DFT results

When MnCoPt3Ni3 (space group P-4m2) ((001) plane strained biaxially by -2.25%) is calculated with GGA-PBEsol, the mean density of states in a window of roughly ±0.2 eV centred on E_F is 1.333 states/eV per atom and the largest on-site spin moment is 2.975 μ_B.

When zinc germanium nitride (ZnGeN2) (space group P-6m2) (lattice parameters set to ZnSiN2 values) is calculated with GGA-PBEsol, the mean density of states in a window of roughly ±0.2 eV centred on E_F is 0.148 states/eV per atom.

We ran r2SCAN+rVV10 on GaBNSb (space group R3m) (on the lattice of AlBNSb) and found that its mean density of states in a window of roughly ±0.2 eV centred on E_F is 0.124 states/eV per atom.

We ran GGA-PBE on Al2Cu (space group P-3m1) (+2% equibiaxial strain in (0001), other strain components zero) and found that its mean density of states in a window of roughly ±0.2 eV centred on E_F is 0.237 states/eV per atom and its avg. Fermi velocity v_F is 10.17 10⁵ m/s.

We ran optB88-vdW on AuGaSTe (space group Fmmm) and found that its mean density of states in a window of roughly ±0.2 eV centred on E_F is 0.715 states/eV per atom.

When lanthanum hexaboride (LaB6) (space group Pm-3m) ((111) plane strained biaxially by -1%) is calculated with GGA-PBEsol, the mean density of states in a window of roughly ±0.2 eV centred on E_F is 0.130 states/eV per atom, the strain energy is 2.249 meV per atom and the ⟨σ_∥⟩ (tension positive) is -3.427 GPa.

We ran GGA-PBE on Hf5CO4 (space group R-3m) and found that its mean density of states in a window of roughly ±0.2 eV centred on E_F is 0.367 states/eV per atom.

When a freestanding sheet of ZrSnTe4 (under an in-plane biaxial strain of +3.2%) is calculated with GGA-PBE (remark: doubtful), the mean density of states in a window of roughly ±0.2 eV centred on E_F is 0.343 states/eV per atom.

We ran GGA-PBEsol on LuIn3 (space group Pm-3m) and found that its mean density of states in a window of roughly ±0.2 eV centred on E_F is 0.417 states/eV per atom.

We ran GGA-PBEsol on Hf4CrN5 (space group I4/m) and found that its mean density of states in a window of roughly ±0.2 eV centred on E_F is 0.369 states/eV per atom, its near-E_F spin polarization is 11.67 % and its largest on-site spin moment is 1.990 μ_B.

We ran optB88-vdW on HfTaMoC3 (space group P3m1) and found that its mean density of states in a window of roughly ±0.2 eV centred on E_F is 0.408 states/eV per atom.

We ran GGA-PBEsol on Mg3SbAs (space group Cmme) (at 1.5 gigapascals) and found that its mean density of states in a window of roughly ±0.2 eV centred on E_F is 0.097 states/eV per atom.

We ran GGA-PBE on Sr2CuO3 (space group Immm) and found that its mean density of states in a window of roughly ±0.2 eV centred on E_F is 0.124 states/eV per atom.

We ran GGA-PBEsol on KScPb2O6 (space group Amm2) (remark: doubtful) and found that its mean density of states in a window of roughly ±0.2 eV centred on E_F is 0.064 states/eV per atom.

When PtFe (space group Pm-3m) (at 7.5 gigapascals) is calculated with SCAN, the mean density of states in a window of roughly ±0.2 eV centred on E_F is 0.973 states/eV per atom, the near-E_F spin polarization is -75.30 % and the largest on-site spin moment is 3.202 μ_B. In the lab, PtFe (P4/mmm) at ambient pressure shows an ordered moment of 2.8 μB (for Fe).

When Mo3RuNi2Si3 (space group P3m1) is calculated with GGA-PBEsol, the mean density of states in a window of roughly ±0.2 eV centred on E_F is 0.312 states/eV per atom.